crystal & space group & case & experiment & theory & remark & result \\
\hline
CoRuSi$_{2}$ & P2$_{1}$ & - & - & PBEsol & - & density of states within about 0.2 eV of the Fermi level 0.588 states/eV per atom; spin polarisation near the Fermi level -12.88 %; largest spin moment on one atom 0.587 μB \\
2H-MnBaO$_{3}$ & P6$_{3}$/mmc & (10-10) plane strained biaxially by +2%, remaining dimensions unchanged & unstrained MnBaO3 (P63/mmc): ordered moment 1.31 μB (for Mn, 1.7 K, neutron powder diffraction) & PBEsol & not the ground state & largest spin moment on one atom 2.721 μB; energy relative to the unstrained cell 7.385 meV/atom; mean in-plane stress, positive in tension 4.548 GPa \\
KH$_{2}$PO$_{3}$S & Cm & +1% equibiaxial strain in (100) & unstrained KH2PO3S (Cm): volume 14.40 Å³/atom (293 K, diffraction) & PBEsol & - & volume 14 Å³ per atom \\
ZrCo$_{2}$Si$_{6}$ & P-3m1 & - & - & revPBE & - & density of states within about 0.2 eV of the Fermi level 0.310 states/eV per atom \\
Zn$_{2}$CdSeTe$_{2}$ & Cm & -1.2% equibiaxial strain in (010) & - & PET-OMat-S (machine-learned potential) & - & energy relative to the unstrained cell 2.199 meV/atom; mean in-plane stress, positive in tension -1.008 GPa \\
TaNbGe$_{2}$ & Pmm2 & - & - & PW91 & - & volume 17 Å³ per atom \\
Sn$_{4}$SSe$_{3}$ & Pm & - & - & LDA & - & volume 25 Å³ per atom \\
D022 Al$_{3}$Ta & - & +2% strain applied along the [110] axis & unstrained Al3Ta (I4/mmm): volume 15.75 Å³/atom (293 K, diffraction) & r2SCAN & - & volume 16 Å³ per atom \\
Rh & - & - & C44 184 GPa (single crystal), Poisson's ratio 0.26 (fcc), longitudinal speed of sound 6.194 km/s (298 K), transverse speed of sound 3.47 km/s, Debye temperature 478 K (from the low-temperature heat capacity, on a sample of 99.98% purity) & LAK & - & elastic constant C44 161.6 GPa; Poisson's ratio (Hill average) 0.248; longitudinal speed of sound in a polycrystal 5.840 km/s; transverse speed of sound in a polycrystal 3.381 km/s; elastic Debye temperature 458.2 K \\
PbMg$_{2}$ & Fm-3m & +1.5% strain applied along the [001] axis & - & WC+SOC & - & density of states within about 0.2 eV of the Fermi level 0.148 states/eV per atom \\
MgSn4O5 & P63mc & - & - & HSE06@PBE & - & calculated smallest direct gap 1.427 eV \\
PdTe$_{2}$ & Pa-3 & at 3 GPa & - & MACE-MPA-0 (machine-learned potential) & - & lowest optical phonon at the zone centre (negative if imaginary) 41.61 cm⁻¹ \\
Fe3Co2Ni & Cmmm & - & - & PET-OMat-S (machine-learned potential) & - & energy of formation 0.0 eV per atom \\
NiCuPt & F-43m & - & - & PBEsol & - & density of states within about 0.2 eV of the Fermi level 1.476 states/eV per atom; mean Fermi velocity 1.674 10⁵ m/s; spin polarisation near the Fermi level -71.41 %; largest spin moment on one atom 0.652 μB \\
AlB$_{3}$N$_{4}$ & P-6m2 & at 2 GPa & - & rev-vdW-DF2 & - & lattice constant a 2.634 Å; lattice constant c 24.72 Å; density 2.582 g/cm³; mean distance to the nearest neighbour 1.558 Å; shortest distance from B to its first shell of neighbours 1.521 Å; longest distance from B to its first shell of neighbours 1.521 Å \\
CoZrTa2O8 & P2 & - & - & PBE+U & - & net moment 0.2 μB per atom \\
HfGeN$_{2}$ & P4/mmm & - & - & PBE & - & density of states within about 0.2 eV of the Fermi level 0.355 states/eV per atom; mean Fermi velocity 6.999 10⁵ m/s; shear modulus (Hill average) 81.94 GPa; Young's modulus (Hill average) 214.9 GPa; elastic constant C11 324.5 GPa; elastic constant C12 138.5 GPa \\
Co$_{3}$SrO$_{4}$ & Pm-3m & - & - & PET-OMat-S (machine-learned potential) & - & shear modulus (Hill average) 64.27 GPa; Young's modulus (Hill average) 165.8 GPa; elastic constant C11 225.8 GPa; elastic constant C12 84.28 GPa; elastic constant C44 60.28 GPa; Poisson's ratio (Hill average) 0.290 \\
B20 RuSi & - & -1.5% equibiaxial strain in (001) & - & r2SCAN & - & lowest optical phonon at the zone centre (negative if imaginary) 167.5 cm⁻¹ \\
MoFeBa$_{2}$Se$_{6}$ & I4/m & - & - & r2SCAN+rVV10 & doubtful: the average over energy may be far from the value at the Fermi level itself, and can even change the other way & density of states within about 0.2 eV of the Fermi level 0.787 states/eV per atom \\
SnGeAs$_{4}$Se$_{8}$ & - & two-dimensional structure & - & HSE06 & doubtful: the step to a band edge, which was taken from another method's bands, may not hold here & electron affinity 5.0 eV \\
L12 Pt$_{3}$Mn & - & collinear AFM, moments changing sign from one (001) plane to the next & Pt3Mn (Cu3Au type, Pm-3m): a = 3.89 Å (X-ray diffraction) & PBEsol & - & lattice constant a 3.875 Å; density 18.27 g/cm³; mean distance to the nearest neighbour 2.737 Å \\
WVO$_{5}$ & I4mm & at 5 GPa & - & r2SCAN & - & volume 16 Å³ per atom \\
Ru$_{2}$BiLaO$_{6}$ & R32 & at 7.5 GPa & - & PBEsol & doubtful & density of states within about 0.2 eV of the Fermi level 0.533 states/eV per atom \\